orthorhombic lithium thiogallate by r2SCAN0 => theoretical VBM–CBM gap 5.3 eV [experiment: band gap 4.15 eV (orthorhombic Pna21, single crystal, optical absorption)]
CaC2-type barium carbide by DFT-r2SCAN => unit-cell edge length c 7.244 angstrom [experiment: a = 4.39, c = 7.04 Å (tetragonal CaC2 type)]
monoclinic Li$_2$WO$_6$Te (P2$_1$/c), r2SCAN-optimized structure by DD-r2SCANH with spin-orbit coupling => theoretical lowest direct bandgap 5.92 eV
delafossite copper indium oxide by vdW-DF3-opt2 => formation energy from the elements -1.3 eV atom⁻¹
double perovskite barium zinc tungstate by revPBE+D3 => formation energy from the elements -2.4 eV atom⁻¹
Na2SiO3 (Cmc21) by BEEF-vdW, with its ensemble's spread => formation energy from the elements -2.4 eV atom⁻¹ [experiment: formation enthalpy -1554.9 kJ/mol (298 K)]
orthorhombic MgTe$_2$O$_5$ (Pbcn) by HSEsol => electronic contribution to the dielectric constant 4.01
demicheleite-(Br) (bismuth sulfobromide) (Pnma) by B3LYP (remark: it relaxed far from the starting structure) => theoretical VBM–CBM gap 3.0 eV [experiment: band gap 1.88 eV (SbSI type)]
LiFePO4 (Pnma) by PBE+D3 (remark: D3 may have made this false) => electronic contribution to the dielectric constant 3.82
CsCl-type cesium bromide (Pm$\bar{3}$m) by BLYP => zone-centre transverse optical phonon frequency 43.9 1/cm [experiment: zone-centre TO phonon 73 cm⁻¹ (CsCl type, infrared reflectivity oscillator fit)]
mullite-type Fe$_4$Bi$_2$O$_9$, using the r2SCAN+U-optimized structure by GLLB-SC => theoretical VBM–CBM gap 5.0 eV [experiment: band gap 2.1 eV (approximate value)]
rock-salt zirconium carbide by r2SCAN-L => mean atomic volume 13 Å^3/atom [experiment: volume 12.98 Å³/atom (298 K, diffraction)]
monoclinic Mn$_2$Al$_3$Si$_3$O$_{14}$H$_3$ (P2$_1$/m) by revPBE => μ$_{spin}$(Mn) 4.22 μB
delafossite AgInO2 (R-3m), on the r2SCAN structure by DFT-HSE06 => theoretical VBM–CBM gap 1.6 eV [experiment: band gap 2.05 eV (3-layer polytype, powder, diffuse reflectance)]
scheelite-type barium tungstate (I4$_1$/a) by BEEF-vdW => aggregate shear modulus 23.6 GPa, aggregate Young's modulus 61.4 GPa, ν (polycrystalline) 0.300, second-order elastic constant C$_{11}$ 85.0 GPa, second-order elastic constant C$_{12}$ 42.4 GPa, second-order elastic constant C$_{13}$ 34.2 GPa
schreibersite (triiron phosphide) by rev-vdW-DF2 => unit-cell edge length a 8.984 angstrom, unit-cell edge length c 4.350 angstrom [experiment: a = 9.1, c = 4.45 Å (tetragonal)]
CdI2-type germanium diiodide (P$\bar{3}$m1) by B3LYP (remark: it relaxed far from the starting structure) => unit-cell edge length a 4.405 angstrom, unit-cell edge length c 11.391 angstrom [experiment: a = 4.249 Å (CdI2 type)]
Cs2In2(Te4O10)(TeO3)2 (P-1) by HSEsol => mean atomic volume 18 Å^3/atom [experiment: volume 17.95 Å³/atom (298 K, diffraction)]
C14 Fe$_2$Sc by HSE06+D3 => unit-cell edge length a 5.044 angstrom, unit-cell edge length c 8.104 angstrom [experiment: a = 4.953, c = 8.093 Å (C14 MgZn2 type, polycrystal, X-ray diffraction)]
orthorhombic SnGaKSe$_4$ (I222), at the r2SCAN+rVV10 geometry by QSGW => theoretical VBM–CBM gap 3.8 eV [experiment: SnGaKSe4 (γ, cubic, Pa-3): band gap 2.1 eV]
Sm4GaSbS9 (Aea2) by DFT-r2SCAN => mean atomic volume 23 Å^3/atom [experiment: volume 22.52 Å³/atom (293 K, diffraction)]
rock-salt sodium iodide by r2SCAN+D3 => second-order elastic constant C$_{33}$ 40.8 GPa, second-order elastic constant C$_{44}$ 8.5 GPa, second-order elastic constant C$_{66}$ 8.5 GPa [experiment: C44 7.36 GPa (rocksalt)]
CdI2-type manganese(II) iodide by HSEsol (remark: in its own antiferromagnetic order) => total magnetic moment per atom 0.0 μB/atom
TaFe2 (P63/mmc) by DFT-r2SCAN => cohesive energy per atom 5.85 eV atom⁻¹